formula & space group & system & theory & V/N [Å3/atom] & observed \\
\hline
trigonal tellurium & - & - & r2SCAN+D3(BJ) & 34.2 & volume 33.77 Å³/atom (diffraction) \\
copper manganese oxide CuMnO$_{2}$ & P-1 & +3% (001) biaxial strain & MACE-MPA-0 (machine-learned potential) & 12.9 & unstrained CuMnO2 (C2/m): volume 11.38 Å³/atom (diffraction) \\
InBNP & P3m1 & -2.4% (0001) biaxial strain & GGA-PBE & 13.5 & - \\
K2SeBr6 & Fm-3m & +0.75% biaxial strain in the (001) plane & GGA-PBEsol & 31.0 & unstrained K2SeBr6 (Fm-3m): volume 30.91 Å³/atom (diffraction) \\
yttrium scandium indium nitride YSc$_{4}$InN$_{6}$ & Cm & -1% (100) biaxial strain & GGA-PBEsol & 11.8 & - \\
Sn3Ge4Si3 & Cm & - & GGA-PBEsol & 25.0 & - \\
CuPt-ordered Ga$_{0.5}$Al$_{0.5}$As & - & under uniaxial strain of +3% in the [1-100] direction & DFT-LDA & 22.6 & - \\
bismuth manganese oxide Bi$_{3}$MnO$_{6}$ & P31c & - & PBE+U & 15.8 & - \\
BaPtSb & P-6m2 & - & GGA-PBE & 30.3 & - \\
ordered In$_{0.25}$Ga$_{0.75}$P & P3m1 & - & GGA-PBE & 22.2 & - \\
LiNa$_{3}$Cl$_{3}$I & R3m & - & SevenNet-l3i5+D3(BJ) (machine-learned potential) & 22.8 & - \\
Ni4GeSi3 & R3 & -1% biaxial strain in the (0001) plane & DFT-LDA & 11.1 & - \\
rubidium silver telluride Rb$_{5}$AgTe$_{3}$ & P-62m & - & DFT-LDA & 42.3 & - \\
LaYAl2O6 & R32 & +1% biaxial strain in the (0001) plane & PET-MAD-S 1.6 (machine-learned potential) & 10.7 & - \\
ordered Nb$_{0.5}$Ta$_{0.5}$ & P4/mmm & - & GGA-PBE & 18.6 & - \\
WMoS2Se2 & P3m1 & - & PBE+D3(BJ) & 18.5 & - \\